Simulation summary

## Pb6S5Se (C2/m), under 4 GPa
PBEsol results
atomic volume: 24.5 Å³ per atom

## W2MoS9 (Cmmm)
PBEsol results
atomic volume: 27.3 Å³ per atom

## In3NO3 (R-3m)
PBE results
atomic volume: 14.1 Å³ per atom

## Sr2ZrSnO6 (Amm2)
PBEsol results
atomic volume: 13.8 Å³ per atom

## ordered W0.5Mo0.5Si2 (C2/m), +1.5% strain applied along the [001] axis
PET-MAD-S 1.6 (machine-learned potential) results
atomic volume: 13.4 Å³ per atom

## ordered In0.5Al0.5Sb (R3m)
PW91 results
atomic volume: 32.8 Å³ per atom

## Mn (P4_132)
SevenNet-l3i5 (machine-learned potential) results
atomic volume: 10.9 Å³ per atom
expt.: Mn (I-43m): volume 12.20 Å³/atom (diffraction)

## sinoite (Si2N2O), under biaxial strain of -4.5% in the (010) plane
PBEsol results
atomic volume: 11.1 Å³ per atom
expt.: unstrained Si2N2O (Cmc21): volume 11.70 Å³/atom (diffraction)